First-principles data

| crystal | space group | system | method | result | measured |
|---|---|---|---|---|---|
| Sn2SSe3 | P3m1 | - | PBE+D3(BJ) | lattice constant a 3.793 Å; unit-cell parameter c 11.89 Å; volumetric mass density 5.678 g/cm3; mean NN distance 2.683 Å; minimum first-shell coordination distance d_min of Sn 2.623 Å; distance from Sn to its farthest first-shell neighbor 2.717 Å | - |
| Zn4S3O | Cm | -2.4% biaxial strain in the (010) plane | DFT-PBEsol | lattice constant a 13.14 Å; unit-cell edge length b 3.755 Å; unit-cell parameter c 6.140 Å; volumetric mass density 4.628 g/cm3; mean NN distance 2.136 Å; minimum first-shell coordination distance d_min of O 1.984 Å | - |
| ordered Hf0.5Ti0.5VO4 | No. 3 | (001) biaxial strain, ε = -0.8% | DFT-PBE | lattice constant a 5.387 Å; unit-cell edge length b 5.399 Å; unit-cell parameter c 5.596 Å; volumetric mass density 5.303 g/cm3; mean NN distance 1.924 Å; minimum first-shell coordination distance d_min of V 1.894 Å | - |
| CdI2-type hafnium disulfide | - | - | PBE+D3(BJ) | lattice constant a 3.598 Å; unit-cell parameter c 5.756 Å; volumetric mass density 6.243 g/cm3; mean NN distance 2.536 Å; minimum first-shell coordination distance d_min of Hf 2.536 Å; distance from Hf to its farthest first-shell neighbor 2.536 Å | a = 3.629 Å (single crystal, 290 K, single-crystal X-ray diffraction), density 6.03 g/cm³ |
| CdSe | Fm-3m | +1.2% uniaxial strain along [111] | DFT-PBE | lattice constant a 5.751 Å; volumetric mass density 6.683 g/cm3; mean NN distance 2.876 Å; minimum first-shell coordination distance d_min of Se 2.876 Å; distance from Se to its farthest first-shell neighbor 2.876 Å; ⟨ε⊥⟩ -0.382 % | unstrained CdSe (P63mc): density 5.66 g/cm³ |
| ordered Sn0.375Si0.625 | No. 215 | -1.2% strain applied along the [111] axis | DFT-PBEsol | lattice constant a 5.835 Å; volumetric mass density 4.151 g/cm3; mean NN distance 2.457 Å; minimum first-shell coordination distance d_min of Si 2.384 Å; distance from Si to its farthest first-shell neighbor 2.578 Å; ⟨ε⊥⟩ 0.246 % | - |
| ordered Ta0.8Nb0.2C | No. 139 | - | DFT-PBE | lattice constant a 3.168 Å; unit-cell parameter c 22.39 Å; volumetric mass density 12.96 g/cm3; mean NN distance 2.232 Å; minimum first-shell coordination distance d_min of Nb 2.240 Å; distance from Nb to its farthest first-shell neighbor 2.248 Å | - |
| Zn3PSb | No. 25 | - | DFT-PBEsol | lattice constant a 3.951 Å; unit-cell edge length b 4.169 Å; unit-cell parameter c 6.244 Å; volumetric mass density 5.633 g/cm3; mean NN distance 2.491 Å; minimum first-shell coordination distance d_min of Sb 2.650 Å | - |
| CdI2-type tin diselenide | - | - | PBE+D3(BJ) | lattice constant a 3.835 Å; unit-cell parameter c 6.000 Å; volumetric mass density 6.013 g/cm3; mean NN distance 2.727 Å; minimum first-shell coordination distance d_min of Sn 2.727 Å; distance from Sn to its farthest first-shell neighbor 2.727 Å | a = 3.811, c = 6.137 Å (powder X-ray diffraction), density 6.01 g/cm³ (trigonal) |
| PdTa2S3Se3 | - | 2D sheet, uniaxial strain of +1.2% in the sheet plane, transverse to the shortest primitive vector | DFT-PBE | lattice constant a 3.327 Å; unit-cell edge length b 18.91 Å; mean NN distance 2.466 Å; out-of-plane distance between the outermost atoms 3.747 Å; minimum first-shell coordination distance d_min of Se 2.482 Å; distance from Se to its farthest first-shell neighbor 3.330 Å | - |
| Na3AlCSe | Ima2 | -1% biaxial strain in the (001) plane | DFT-PBEsol | lattice constant a 5.675 Å; unit-cell edge length b 12.55 Å; unit-cell parameter c 6.645 Å; volumetric mass density 2.623 g/cm3; mean NN distance 2.424 Å; minimum first-shell coordination distance d_min of Se 2.668 Å | - |
| ScInAl2O6 | No. 146 | - | DFT-PBEsol | lattice constant a 5.102 Å; unit-cell parameter c 13.23 Å; volumetric mass density 5.173 g/cm3; mean NN distance 1.923 Å | - |
| Th2N2Te | No. 139 | - | DFT-r2SCAN | lattice constant a 4.103 Å; unit-cell parameter c 13.18 Å; volumetric mass density 9.277 g/cm3; mean NN distance 2.600 Å | a = 4.094, c = 13.014 Å (X-ray diffraction), density 9.44 g/cm³ (U2N2Sb type, X-ray density, X-ray diffraction) |
| Be2RuPt | P4/mmm | at 4 GPa | DFT-PBEsol | lattice constant a 2.758 Å; unit-cell parameter c 5.588 Å; volumetric mass density 12.28 g/cm3; mean NN distance 2.385 Å; minimum first-shell coordination distance d_min of Ru 2.371 Å; distance from Ru to its farthest first-shell neighbor 2.371 Å | - |
| Fe3Ag3Ga2 | No. 47 | - | DFT-PBE | lattice constant a 3.934 Å; unit-cell edge length b 4.008 Å; unit-cell parameter c 7.561 Å; volumetric mass density 8.783 g/cm3; mean NN distance 2.661 Å; minimum first-shell coordination distance d_min of Ga 2.608 Å | - |
| Au2In3Sn | No. 160 | +1% strain applied along the [1-100] axis | DFT-PBEsol | lattice constant a 4.671 Å; unit-cell parameter c 22.75 Å; volumetric mass density 10.00 g/cm3; mean NN distance 2.830 Å; minimum first-shell coordination distance d_min of In 2.814 Å; distance from In to its farthest first-shell neighbor 2.882 Å | - |
| FeNi5O8 | No. 166 | - | PBE+U | lattice constant a 5.876 Å; unit-cell parameter c 14.62 Å | - |
| AuInSn | No. 8 | - | DFT (LDA) | lattice constant a 15.36 Å; unit-cell edge length b 4.613 Å; unit-cell parameter c 6.508 Å; volumetric mass density 10.26 g/cm3; mean NN distance 2.810 Å; lattice parameter β (conventional cell) 114.9 degrees | - |
| 1T-chromium disulfide | - | (0001) biaxial strain, ε = -0.8% | rev-vdW-DF2 | lattice constant a 3.283 Å; unit-cell parameter c 5.337 Å; volumetric mass density 3.870 g/cm3; mean NN distance 2.334 Å; minimum first-shell coordination distance d_min of S 2.334 Å; distance from S to its farthest first-shell neighbor 2.334 Å | - |
| Hf2CoNi3Si4 | C222 | -2.25% biaxial strain in the (100) plane | DFT-PBE | lattice constant a 5.411 Å; unit-cell edge length b 9.484 Å; unit-cell parameter c 5.171 Å; volumetric mass density 8.814 g/cm3; mean NN distance 2.352 Å; minimum first-shell coordination distance d_min of Ni 2.238 Å | - |
| La2ScAlO6 | No. 123 | 2.5 GPa | DFT-r2SCAN | lattice constant a 3.932 Å; unit-cell parameter c 7.730 Å; volumetric mass density 6.193 g/cm3; mean NN distance 2.067 Å; minimum first-shell coordination distance d_min of La 2.711 Å; distance from La to its farthest first-shell neighbor 2.804 Å | - |
| Re3P2S3 | No. 189 | - | DFT-PBEsol | lattice constant a 6.902 Å; unit-cell parameter c 2.847 Å; volumetric mass density 10.13 g/cm3; mean NN distance 2.353 Å | - |
| BaFe2P2I2 | No. 71 | +1% strain applied along the [100] axis | DFT-PBEsol | lattice constant a 5.142 Å; unit-cell edge length b 7.047 Å; unit-cell parameter c 9.977 Å; volumetric mass density 5.188 g/cm3; mean NN distance 2.386 Å; minimum first-shell coordination distance d_min of P 2.091 Å | - |
| HoGd4Tl3 | I4/mcm | - | PBE+U | lattice constant a 8.158 Å; unit-cell parameter c 14.40 Å | - |